{"compound": "OsSc4C5", "space_group": "Pmmm", "method": "r2SCAN meta-GGA", "E_form [eV/atom]": -0.36}
{"compound": "CoYC", "space_group": "P4_2/mmc", "method": "DFT (PBE)", "E_form [eV/atom]": -0.34}
{"compound": "CrMn2I7", "space_group": "C2", "method": "r2SCAN+U", "net magnetization [μ_B/atom]": 1.30}
{"compound": "Pu4Rb3O13", "space_group": "I4/mmm", "method": "r2SCAN meta-GGA", "E_form [eV/atom]": -2.53}
{"compound": "NaTe", "space_group": "I4/mcm", "method": "r2SCAN meta-GGA", "theoretical band gap E_g [eV]": 0.00}
{"compound": "SnPd2Zr2", "space_group": "P4_2/mnm", "method": "r2SCAN meta-GGA", "D_calc [g/cm3]": 8.89, "decomposition energy (negative if stable) [meV atom⁻¹]": 39, "cohesion energy [eV/atom]": 5.32, "DOS(E_F) [per eV per atom]": 0.58}
{"compound": "ThCa2I6", "space_group": "P3m1", "method": "r2SCAN+rVV10", "volume per atom [Å3/atom]": 38.6}
{"compound": "MoGaO3", "space_group": "R-3", "method": "r2SCAN+U", "D_calc [g/cm3]": 6.56, "decomposition energy (negative if stable) [meV atom⁻¹]": 17}
{"compound": "EuGd2S4", "space_group": "I-42d", "method": "DFT (PBE)", "E_form [eV/atom]": -2.13}
{"compound": "Rb2K2PdH4", "space_group": "I4/mmm", "method": "r2SCAN+rVV10", "net magnetization [μ_B/atom]": 0.00}
{"compound": "Fe3O4F", "space_group": "Cc", "method": "r2SCAN meta-GGA", "E_form [eV/atom]": -1.78}
{"compound": "AlTa4Ge", "space_group": "P4/nbm", "method": "DFT (PBE)", "E_form [eV/atom]": -0.26}
{"compound": "Au3BiS3", "space_group": "R3c", "method": "r2SCAN meta-GGA", "net magnetization [μ_B/atom]": 0.00}
{"compound": "Pt3MgB", "space_group": "P-62m", "method": "r2SCAN meta-GGA", "volume per atom [Å3/atom]": 14.2}
{"compound": "HfTl2Li2Se4", "space_group": "P4_2/nnm", "method": "HSE06 hybrid DFT", "theoretical band gap E_g [eV]": 2.48}
{"compound": "CaB2C2", "space_group": "I4/mcm", "method": "r2SCAN meta-GGA", "E_form [eV/atom]": -0.43}
{"compound": "AuPH", "space_group": "C2/c", "method": "r2SCAN meta-GGA", "D_calc [g/cm3]": 4.10, "decomposition energy (negative if stable) [meV atom⁻¹]": 72, "cohesion energy [eV/atom]": 3.08}
{"compound": "MnNiLu2O6", "space_group": "R3", "method": "r2SCAN+U", "net magnetization [μ_B/atom]": 0.50, "expt.": "MnNiLu2O6 (P21/c): saturation moment per atom 0.52 μB (2.5 K, magnetometry)"}
{"compound": "CrFeSeO6", "space_group": "P312", "method": "r2SCAN+U", "largest atom-resolved magnetic moment [Bohr magnetons]": 4.04, "saturation magnetisation μ_0M_s [T]": 0.26, "E(lowest non-FM order) − E(FM) [meV per magnetic atom]": -82.4}
{"compound": "double perovskite Cs2BiInBr6", "space_group": "Fm-3m", "method": "r2SCAN meta-GGA", "theoretical band gap E_g [eV]": 0.82}
{"compound": "Co6Fe2H", "space_group": "I4/mmm", "method": "r2SCAN meta-GGA", "largest atom-resolved magnetic moment [Bohr magnetons]": 3.08, "saturation magnetisation μ_0M_s [T]": 2.15, "absolute DOS spin polarization at E_F [%]": 63, "E(lowest non-FM order) − E(FM) [meV per magnetic atom]": 153}
{"compound": "Mo6Tl5Te8", "space_group": "Pm", "system": "NSP calculation", "method": "r2SCAN meta-GGA", "volume per atom [Å3/atom]": 31.2}
{"compound": "TaBa3S5", "space_group": "P6_3/mcm", "method": "r2SCAN+rVV10", "E_form [eV/atom]": -1.90}
{"compound": "Na3FeAgH6", "space_group": "R-3m", "method": "r2SCAN meta-GGA", "volume per atom [Å3/atom]": 12.3}